Computed values

BP (P42/mnm) was studied in PET-OMat-S (machine-learned potential), where its atomic volume equals 12 Å³ per atom. When BP (F-43m) is measured, the volume is 11.77 Å³/atom (diffraction).